Within GGA-PBE, ordered LiTa₀.₅Nb₀.₅O₃ (space group R3, No. 146) (remark: doubtful: it includes the strain energy of another functional's geometry) is found to have a formation energy of -2.63 eV per atom. ZrSiO₄ (space group Cmmm, No. 65) (at p = 3 GPa) was studied in GGA-PBEsol, where its lattice constant a equals 6.349 Å, its lattice constant b equals 6.519 Å, its lattice constant c equals 2.949 Å, its density equals 4.988 g/cm³, its mean distance to the nearest neighbour equals 1.849 Å and its shortest distance from Si to its first shell of neighbours equals 1.767 Å. As measured, ZrSiO4 (zircon, I41/amd) at ambient pressure has a density of 4.68 g/cm³ (theoretical density). Within PET-OMat-S (machine-learned potential), ordered CoPtSi₀.₅Ge₀.₅ (space group Pm, No. 6) (remark: without LO-TO splitting) is found to have a highest zone-center phonon frequency of 372 cm⁻¹. Al4As3Sb (space group R3m) (at 8 GPa) was studied in SevenNet-0 (machine-learned potential), where its lowest optical phonon at the zone centre (negative if imaginary) equals 42.32 cm⁻¹. TiMoN₂ (space group P6̄m2, No. 187) (+1% (0001) biaxial strain) was studied in GGA-PBEsol, where its lattice constant a equals 2.868 Å, its lattice constant c equals 5.505 Å, its density equals 7.275 g/cm³, its mean distance to the nearest neighbour equals 2.146 Å, its shortest distance from Mo to its first shell of neighbours equals 2.138 Å and its longest distance from Mo to its first shell of neighbours equals 2.138 Å. ordered In₀.₂₅Ga₀.₇₅N (space group Cm, No. 8) (-1% (100) biaxial strain) was studied in GFN1-xTB (tight binding), where its energy relative to the unstrained cell equals 1.617 meV/atom and its mean in-plane stress, positive in tension equals -1.906 GPa. ordered CdTe₀.₇₅Se₀.₂₅ (space group P4̄3m, No. 215) was studied in r²SCAN, where its calculated band gap equals 1.01 eV. Within r²SCAN, ordered Zn₀.₅Hg₀.₅Se₀.₅Te₀.₅ (space group R3m, No. 160) is found to have a lowest optical phonon at the zone centre (negative if imaginary) of 28.28 cm⁻¹. Co3Cu4Pt (space group P3m1) (+1.6% biaxial strain in the (0001) plane) was studied in GGA-PBEsol, where its density of states within about 0.2 eV of the Fermi level equals 0.667 states/eV per atom, its spin polarisation near the Fermi level equals -49.56 %, its largest spin moment on one atom equals 1.653 μB, its energy relative to the unstrained cell equals 7.516 meV/atom and its mean in-plane stress, positive in tension equals 6.097 GPa. Within vdW-DF-cx, FeTaP₂I₂ (space group P6̄m2, No. 187) (-1.6% (0001) biaxial strain) is found to have a density of states within about 0.2 eV of the Fermi level of 0.582 states/eV per atom, a spin polarisation near the Fermi level of -6.95 % and a largest spin moment on one atom of 0.953 μB. Within GGA-PBEsol, ordered Mg₀.₅Hg₀.₅O (space group P3m1, No. 156) is found to have a lowest optical phonon at the zone centre (negative if imaginary) of 34.84 cm⁻¹. Within GGA-PBEsol, VPtTe₄ (space group P2/m, No. 10) (at p = 6 GPa) is found to have a density of states within about 0.2 eV of the Fermi level of 0.555 states/eV per atom, a spin polarisation near the Fermi level of 40.29 % and a largest spin moment on one atom of 1.425 μB. Within HSE06@PBE, ordered Hf₀.₅Zr₀.₅S₂ (space group P2₁/m, No. 11) is found to have a calculated band gap of 1.89 eV. ordered Si₀.₅Ge₀.₂₅Sn₀.₂₅ (space group R3m, No. 160) was studied in GGA-PBE, where its volume equals 24.9 Å³ per atom. HfPbGeSiO₈ (space group P2, No. 3) was studied in GGA-PBE, where its mean electron effective mass equals 0.29 electron masses. Within PET-OMAD-S (machine-learned potential), Ti2MoAl5 (space group Pmm2) is found to have a shear modulus (Hill average) of 72.18 GPa and a Young's modulus (Hill average) of 180.0 GPa. Within GGA-PBEsol, RbCuO (space group I4/mmm, No. 139) is found to have a formation energy of -0.96 eV per atom. Within GGA-PBEsol, Hf₅MoC₄ (space group P3̄m1, No. 164) (at p = 4 GPa) is found to have a lattice constant a of 3.201 Å, a lattice constant c of 15.81 Å, a density of 12.27 g/cm³, a mean distance to the nearest neighbour of 2.191 Å, a shortest distance from C to its first shell of neighbours of 2.166 Å and a longest distance from C to its first shell of neighbours of 2.303 Å. Within GGA-PBE, MnFe (space group P4/mmm, No. 123) (remark: doubtful) is found to have a volume of 10.6 Å³ per atom. Within r²SCAN, Sn₄Ge₂HfSiO₁₆ (space group Fmmm, No. 69) (applied [001]–[010] shear of +2.4%) is found to have a mean electron effective mass of 0.27 electron masses. β-MgCl₂ (+1.5% (0001) biaxial strain) was studied in r2SCAN+D3(BJ), where its volume equals 22.5 Å³ per atom. As measured, unstrained MgCl2 (P-3m1) has a volume of 22.68 Å³/atom (diffraction). LaNiAl₃ (space group I4mm, No. 107) was studied in GGA-PBE, where its density equals 4.760 g/cm³, its mean distance to the nearest neighbour equals 2.565 Å, its lattice constant a equals 4.297 Å, its lattice constant c equals 10.53 Å and its mean distance from the Ni site to its 5 nearest neighbours equals 2.424 Å. vacancy-ordered double perovskite K₂TiCl₆ was studied in r²SCAN (remark: doubtful: it includes the strain energy of another functional's geometry), where its formation energy equals -2.08 eV per atom. Experimentally, it has a formation enthalpy of -1747 kJ/mol. CaMg2Bi2 (space group P-3m1) (-4.5% uniaxial strain along [11-20]) was studied in GW (G₀W₀@PBEsol), where its calculated smallest direct gap equals 1.020 eV. Within GGA-PBEsol, ordered SnZr₀.₅Ti₀.₅O₃ (space group R3m, No. 160) is found to have a hole mass (harmonic mean over directions) of 0.680 m_e and an energy relative to the Pmm2 structure of -14.73 meV/atom. Within SevenNet-0 (machine-learned potential), ordered Hf₀.₆Zr₀.₄O₂ (space group R3̄m, No. 166) (at p = 12 GPa) is found to have a volume of 10.6 Å³ per atom. BiScSeTe2 (space group R3m) was studied in HSE, where its calculated band gap equals 0.81 eV. BiSbO₂Te₂ (space group Cmmm, No. 65) was studied in GGA-PBE, where its formation energy equals -0.48 eV per atom. Within PBE+D3(BJ), wurtzite CuCl (space group P63mc) (+2% uniaxial strain along [1-100]) is found to have an energy relative to the unstrained cell of 0.337 meV/atom and a uniaxial stress, positive in tension of 0.307 GPa. Within SevenNet-0 (machine-learned potential), CsCl-type CoSi (space group Pm-3m) is found to have an energy relative to the P213 structure of 186.2 meV/atom. Within SevenNet-l3i5 (machine-learned potential), NbN (space group Fm-3m) is found to have a longitudinal speed of sound in a polycrystal of 6.763 km/s, a transverse speed of sound in a polycrystal of 2.487 km/s and an elastic Debye temperature of 377.6 K. In experiments on it, the Debye temperature is 363 K (calorimetric, heat capacity). In experiments on NbN (hexagonal epsilon-NbN, P63/mmc), the longitudinal speed of sound is 8.77 km/s (ceramic, 300 K, ultrasonic interferometry) and the transverse speed of sound is 4.91 km/s (ceramic, 300 K, ultrasonic interferometry). InGa2AlSe6 (space group R3) (-0.8% biaxial strain in the (0001) plane) was studied in PET-MAD-S 1.6 (machine-learned potential), where its energy relative to the unstrained cell equals 1.302 meV/atom and its mean in-plane stress, positive in tension equals -1.196 GPa.